Compound & Space group & measured & Theory & Remark & Result \\
\hline
CaMg2Be2Mo2N6 & P-3m1 & - & HSE06 hybrid DFT & - & theoretical Eg (direct) 2.12 eV; theoretical energy gap including spin-orbit interaction 0.99 eV \\
LiGaSe2 & P4_12_12 & LiGaSe2 (Pna21): band gap = 3.65 eV (single crystal, 298 K) & r²SCAN+rVV10 & - & theoretical Eg (direct) 2.60 eV \\
CsScTeSe & C2/c & - & HSE06 hybrid DFT & - & theoretical Eg (direct) 2.76 eV; theoretical energy gap including spin-orbit interaction 2.68 eV \\
Ca3Ga2Te2O12 & P1 & - & HSE06 hybrid DFT & - & theoretical Eg (direct) 3.45 eV \\
CsCdInS3 & C2/c & - & HSE06 hybrid DFT & - & theoretical Eg (direct) 3.00 eV; theoretical energy gap including spin-orbit interaction 2.97 eV \\
Si7Se4S10 & Ibam & - & HSE06 hybrid DFT & - & theoretical Eg (direct) 3.15 eV; theoretical energy gap including spin-orbit interaction 3.11 eV \\
GaRhSiO5 & Pnnm & - & r2SCAN meta-GGA & - & theoretical Eg (direct) 1.29 eV \\
TlGaO2 & Ima2 & - & HSE06 hybrid DFT & - & theoretical Eg (direct) 3.39 eV; theoretical energy gap including spin-orbit interaction 3.06 eV \\
Y4N2Te3 & Pnnm & - & HSE06 hybrid DFT & - & theoretical Eg (direct) 0.88 eV; theoretical energy gap including spin-orbit interaction 0.85 eV \\
Sc6UO12 & R-3 & - & HSE06 hybrid DFT & - & theoretical Eg (direct) 3.98 eV \\
Rb3YIrO6 & R-3c & - & HSE06 hybrid DFT & - & theoretical Eg (direct) 2.25 eV \\
Hf3Ir2CuInSb2 & Imm2 & - & HSE06 hybrid DFT & - & theoretical Eg (direct) 1.28 eV; theoretical energy gap including spin-orbit interaction 0.90 eV \\
Ca2PbHfSi2O10 & P-1 & - & HSE06 hybrid DFT & - & theoretical Eg (direct) 4.30 eV \\
NaGaO2 & R-3m & - & HSE06 hybrid DFT & - & theoretical Eg (direct) 5.33 eV; theoretical energy gap including spin-orbit interaction 5.12 eV \\
Bi2O2Se & I4/mmm & - & HSE06 hybrid DFT & - & theoretical Eg (direct) 2.19 eV \\
CrSCl & Pmmn & - & HSE06 hybrid DFT & - & theoretical Eg (direct) 1.88 eV \\
HoGaO3 & Ia-3 & - & HSE06 hybrid DFT & 4f levels left out & theoretical Eg (direct) 5.25 eV \\
SnSi4 & I4_1/a & - & HSE06 hybrid DFT & - & theoretical Eg (direct) 1.71 eV; theoretical energy gap including spin-orbit interaction 1.04 eV \\
3R-MoS2 & - & density = 5.0098 g/cm³ (3R, single crystal) & HSE06+D3 & - & theoretical Eg (direct) 2.35 eV; theoretical energy gap including spin-orbit interaction 1.21 eV; theoretical density 5.34 g cm⁻³; energy above the lowest-energy combination of other phases -259 meV per atom \\
Cs3ZnCl5 & I4/mcm & - & HSE06 hybrid DFT & - & theoretical Eg (direct) 5.79 eV \\
Mg2ZnWN4 & Pmn2_1 & - & HSE06 hybrid DFT & - & theoretical Eg (direct) 4.46 eV \\
TlNbO4 & P2/c & - & HSE06 hybrid DFT & - & theoretical Eg (direct) 3.78 eV; theoretical density 7.88 g cm⁻³; energy above the lowest-energy combination of other phases -18 meV per atom \\
BeF2 & Cmcm & - & HSE06 hybrid DFT & - & theoretical Eg (direct) 10.91 eV \\
Sr4GeTe2 & Pnma & - & HSE06 hybrid DFT & - & theoretical Eg (direct) 0.25 eV; theoretical energy gap including spin-orbit interaction 0.26 eV \\
CaGa2SiO6 & P-1 & - & HSE06 hybrid DFT & - & theoretical Eg (direct) 5.52 eV; theoretical energy gap including spin-orbit interaction 5.39 eV \\
paratellurite (TeO2) & - & smallest direct gap = 3.79 eV (alpha-TeO2 (paratellurite), powder, diffuse reflectance spectroscopy), optical gap = 3.75 eV (α), density = 6 g/cm³ (paratellurite, 293 K) & HSE06 hybrid DFT & - & theoretical Eg (direct) 4.21 eV; theoretical energy gap including spin-orbit interaction 4.06 eV; theoretical density 5.75 g cm⁻³; energy above the lowest-energy combination of other phases 17 meV per atom \\
YAcO3 & Pnma & - & HSE06 hybrid DFT & - & theoretical Eg (direct) 6.03 eV; theoretical density 7.61 g cm⁻³; energy above the lowest-energy combination of other phases 0 meV per atom \\
double perovskite LiLa2TaO6 & - & - & HSE06 hybrid DFT & - & theoretical Eg (direct) 5.64 eV \\
Li2Sr3Y2Mg11N12 & C2/m & - & r2SCAN meta-GGA & - & theoretical Eg (direct) 2.64 eV \\
CaAlCrO4 & Pnma & - & HSE06 hybrid DFT & - & theoretical Eg (direct) 5.14 eV \\
PbZnO2 & P3_121 & - & HSE06 hybrid DFT & - & theoretical Eg (direct) 3.04 eV; theoretical energy gap including spin-orbit interaction 2.73 eV \\
Tl3AsTe3 & P213 & - & HSE06 hybrid DFT & - & theoretical Eg (direct) 1.14 eV \\